{"formula": "Ge2 O5 Sr1", "sg": "P-1", "xc": "LDA", "remark": "doubtful: it includes the strain energy of another functional's geometry", "enthalpy of formation [eV/atom]": -2.42}
{"formula": "ordered InSb0.2As0.8", "sg": "Cm", "xc": "SevenNet-l3i5 (machine-learned potential)", "isotropic shear modulus μ (Hill approximation) [GPa]": 18.94, "polycrystalline Young's modulus (Hill) [GPa]": 49.80}
{"formula": "2H-TaS2", "xc": "LDA", "mean atomic volume [Å3/atom]": 18.4, "lab value": "volume 19.18 Å³/atom (diffraction)"}
{"formula": "GeSi5N8", "sg": "I-4", "xc": "GFN1-xTB (tight binding)", "minimum optical phonon frequency ω_min at the Γ point (imaginary modes negative) [cm^-1]": 187.2}